First-principles data

Formula; Symmetry; Case; Functional; Calculated bandgap energy [eV]; observed
dititanium nitride (Ti2N); Pmmn; using the Mo2N cell parameters; HSEsol; 0.00; -
Li3RhO4; Cmmm; -1% (010) biaxial strain; DFT-HSE06; 2.10; -
PbTe2; I4/mcm; sheared by +6.75% between the [110] and [001] axes; DFT (LDA); 0.00; -
hafnium germanate (HfGeO4); I-4m2; using the HfSnO4 cell parameters; revTPSS; 2.30; -
Ba2ZrTiO6; Fm-3m; uniaxial strain ε = -1.5% along [111]; r2SCAN0+SOC; 4.88; unstrained Ba2ZrTiO6 (alloy, Pm-3m): band gap = 3.3 eV (diffuse reflectance)
Sc2TlO4F; C2/m; -; DFT-HSE06; 3.03; -
LiY2Ag; P4/mmm; -; DFT-PBEsol; 0.00; -
ScAg3As2O8; C2/m; at p = 6 GPa; M06-2X; 6.15; -